Crystal & Symmetry & Functional & Remark & Theoretical energy band gap [eV] & measured \\
\hline
α-NaFeO2-type potassium bismuth sulfide & - & G0W0 with spin-orbit coupling & - & 1.72 & band gap 1.55 eV (powder, diffuse reflectance) \\
tetragonal La3Th & I4/mmm & PBEsol & - & 0.00 & - \\
rhombohedral YBiBr6 & R3 & HSE06 & - & 4.49 & - \\
rhombohedral SrCaNF & R3m & HSE06 & - & 2.85 & - \\
orthorhombic strontium selenite & Pnma & HSE06 & - & 5.30 & - \\
Rb2AgCl & Cmcm & HSE06 & - & 0.00 & - \\
rhombohedral NaLi3Zn2I8 & R-3m & r2SCAN+rVV10 & - & 2.62 & - \\
Mg3ScO3N & P4/mmm & DD-r2SCANH & - & 2.81 & - \\
cubic KCuH3 & Pm-3m & r2SCAN & - & 0.00 & - \\
TiTaH7As4O18 & P1 & r2SCAN & - & 3.91 & - \\
triclinic GaSn8Ge & P1 & r2SCAN & - & 0.00 & - \\
orthorhombic Sn(NH2)I & Immm & optB86b-vdW & - & 1.26 & - \\
monoclinic TiSi2O6 & C2/c & HSE06 & - & 6.15 & - \\
tetragonal Li2CuSi2 & I41/amd & r2SCAN & - & 0.00 & - \\
alpha-zinc silicate & - & r2SCAN+rVV10 & - & 3.45 & band gap 5.4 eV (willemite) \\
Hg2AuNbF6 & P312 & vdW-DF3-opt2 & - & 0.00 & - \\
orthorhombic Ca3PbS4 & Pmmm & HSE06 & - & 2.67 & - \\
trigonal PbP & P-3m1 & LDA & - & 0.00 & - \\
rhombohedral PbZnF6 & R-3 & HSE06 & - & 4.09 & - \\
K2CuP & Cmcm & HSE06 with spin-orbit coupling & - & 1.88 & - \\
tetragonal Cs2KZnH5 & I4/mcm & r2SCAN+rVV10 & - & 2.79 & - \\
TmAg2AsS4 & P1 & HSE06 & 4f levels left out & 1.58 & - \\
cubic sodium molybdate & - & HSE06 & - & 5.98 & optical gap 4.57 eV (absorption edge from [F(R)hv]^2 plot, UV-Vis diffuse reflectance) \\
orthorhombic Co2Ni2BeB4 & Immm & r2SCAN & - & 0.00 & - \\